Calculated properties

At the r2SCAN level, Ag₈In₂Sb (C2/m) shows a formation energy of 0.08 eV per atom.

According to r2SCAN+D3(BJ), C₁₀H₂I₂O₂S₂ (P2₁/c) (at 3 GPa) has a volume of 13.9 Å³ per atom. Measurements on C10H2I2O2S2 (P21/c) at ambient pressure find a volume of 16.37 Å³/atom (93 K, diffraction).

According to PBEsol, NiAgRu3 (Cm) has a density of states within about 0.2 eV of the Fermi level of 1.145 states/eV per atom.

At the rev-vdW-DF2 level, AgTe₂O₅ (C2/c) shows a density of states within about 0.4 eV of the Fermi level of 0.249 states/eV per atom.

According to PBEsol, AgZnIn₂ (R-3m) has a lowest optical phonon at the zone centre (negative if imaginary) of 51.20 cm⁻¹.

According to r2SCAN, ordered In₀.₈₇₅Al₀.₁₂₅P (Amm2) has a volume of 25.0 Å³ per atom.

According to HSE06+BSE, Rb₃SbF₆ (R3) (+2% biaxial strain in the (0001) plane, other dimensions held) has a binding energy of the lowest direct exciton of 1.932 eV, an energy of the lowest bright exciton of 3.794 eV and a refractive index at 589 nm with excitons of 1.637.

At the PET-OMat-S (machine-learned potential) level, Lu₃InN₂ (P6₃/mmc) shows an elastic constant C44 of 65.16 GPa, a Poisson's ratio (Hill average) of 0.218, a longitudinal speed of sound in a polycrystal of 4.401 km/s, a transverse speed of sound in a polycrystal of 2.642 km/s and an elastic Debye temperature of 335.5 K.